| compound | symmetry | system | functional | remark | result | experimental value |
|---|---|---|---|---|---|---|
| BeNbOsGa | F-43m | - | MN15-L | - | harmonic mean of the directional hole effective masses 0.367 m_0 | - |
| KTaO3 | Pm-3m, #221 | input structure in space group P4mm | LDA | - | bulk elastic modulus 220 GPa | bulk modulus 230 GPa |
| Ca6Pd2SbAu3 | Immm, #71 | - | MACE-MPA-0 (machine-learned potential) | - | ΔHf -0.79 eV atom⁻¹ | - |
| Li2PbGeS4 | I-42m, #121 | -2.4% [001] uniaxial strain | PBEsol | without LO-TO splitting | highest phonon wavenumber at q = 0 (without LO–TO splitting) 387 1/cm | - |
| VNiAs | P-62m, #189 | - | LDA | doubtful: the average over energy may be far from the value at the Fermi level itself, and can even change the other way | DOS near EF (about ±0.2 eV) 1.050 states/eV per atom | - |
| TiCoSi | P4/nmm, #129 | - | HSE06 | - | volume 13.0 A^3/atom | - |
| CdSbS2Br | C2/m, #12 | - | MACE-MPA-0 (machine-learned potential) | - | volume 26.4 A^3/atom | volume 24.56 Å³/atom (293 K, diffraction) |
| CV2 | P-3m1, #164 | applied [0001]–[1-100] shear of +3.6% | r²SCAN | - | nearest-neighbor distance averaged over all atoms 2.014 Å; shortest C nearest-neighbour distance 2.014 Å; maximum first-shell bond length around carbon 2.019 Å | - |
| LuVO4 | Cmcm | - | r²SCAN | - | volume 14.3 A^3/atom | LuVO4 (I41/amd): volume 12.80 Å³/atom (298 K, diffraction) |
| In2PSb | Cm | - | OFR2 | - | volume 29.6 A^3/atom | - |
| Ta2PtPd | Cmmm, #65 | - | optB88-vdW | - | speed of sound (shear waves, polycrystal) 2.374 km s⁻¹; Debye temperature ΘD from the average sound velocity 311.7 K | - |
| HfAuGa | F-43m, #216 | - | rSCAN | - | harmonic mean of the directional hole effective masses 0.681 m_0 | - |
| Pt2Cu3 | R-3m, #166 | +2.4% equibiaxial strain in (0001), other strain components zero | r²SCAN | - | frequency of the lowest Γ-point optical mode (negative values denote imaginary frequencies) 44.19 1/cm | - |
| B2 RhGa | Pm-3m, #221 | - | HSE06 | - | volume 13.5 A^3/atom | volume 13.55 Å³/atom (diffraction) |
| Ca3Sc2O7 | I4/mmm | - | optPBE-vdW | - | DOS near EF (about ±0.4 eV) 0.876 states/eV per atom | - |
| VPt | Pm-3m, #221 | at the lattice parameters of VRu | HSE06 | doubtful | DOS near EF (about ±0.2 eV) 0.515 states/eV per atom; spin polarisation of the electronic states near the Fermi level 64.09 % | - |
| LiHgBiF6 | P3 | - | r²SCAN | - | volume 12.2 A^3/atom | - |
| PbSnSSe | R3m, #160 | +1.6% [1-100] uniaxial strain | PBEsol | - | frequency of the lowest Γ-point optical mode (negative values denote imaginary frequencies) 27.08 1/cm | - |
| Pt2CuAl | I4/mmm | - | HSE06 | - | DOS near EF (about ±0.2 eV) 0.180 states/eV per atom; ⟨vF⟩ 12.35 10⁵ m/s; Hill shear modulus 80.54 GPa; Young's modulus (Voigt–Reuss–Hill average) 214.2 GPa; elastic tensor component C11 296.5 GPa; elastic tensor component C12 163.7 GPa | - |
| ScSi2NbO8 | I-4m2, #119 | - | PBEsol | without LO-TO splitting | highest phonon wavenumber at q = 0 (without LO–TO splitting) 1025 1/cm | - |
| YNiSi2 | Amm2 | - | LDA | doubtful: it includes the strain energy of another functional's geometry | ΔHf -0.46 eV atom⁻¹ | - |
| Ca2GaIO6 | R3, #146 | - | LC-ωPBE | without LO-TO splitting | highest phonon wavenumber at q = 0 (without LO–TO splitting) 813 1/cm | - |
| Au2GeSSe2 | Imm2, #44 | - | HSEsol | - | DOS near EF (about ±0.2 eV) 0.137 states/eV per atom | - |
| GeAs2STe3 | R3m | on the lattice of GeSb2STe3 | LDA | - | DOS near EF (about ±0.2 eV) 0.069 states/eV per atom | - |
| Pt7Ni | Fm-3m, #225 | - | WC | - | DOS near EF (about ±0.2 eV) 1.712 states/eV per atom; spin polarisation of the electronic states near the Fermi level -25.68 %; largest local magnetic moment (spin contribution) 0.911 Bohr magnetons | - |
| Pb3ZnSe2Te2 | Amm2, #38 | - | HSE06 | - | calculated bandgap 0.99 eV | - |
| AlB2P3 | P3m1 | at 12 GPa | LDA | - | volume 12.8 A^3/atom | - |
| ZrGeC2 | P3m1, #156 | - | r²SCAN | doubtful | harmonic mean of the directional hole effective masses 0.934 m_0 | - |
| CdMoN2 | P63mc, #186 | - | PET-OMat-S (machine-learned potential) | - | volume 12.2 A^3/atom | - |
| SnSi2 | Imma, #74 | - | mBEEF | - | DOS near EF (about ±0.2 eV) 0.058 states/eV per atom | - |
| COSe | R3m, #160 | at the lattice parameters of COS | HSE06+D3 | without LO-TO splitting | highest phonon wavenumber at q = 0 (without LO–TO splitting) 2063 1/cm | - |
| ordered Cd0.5Zn0.5S | P-4m2, #115 | - | PBEsol on HSE06 bands+SOC | - | μh (⊥ c, 300 K) 43.69 cm² V⁻¹ s⁻¹; hole mobility along the c axis at 300 K 39.52 cm² V⁻¹ s⁻¹; μh along the stress axis at 300 K 39.52 cm² V⁻¹ s⁻¹; mean hole mobility transverse to the applied stress at 300 K 43.69 cm² V⁻¹ s⁻¹ | - |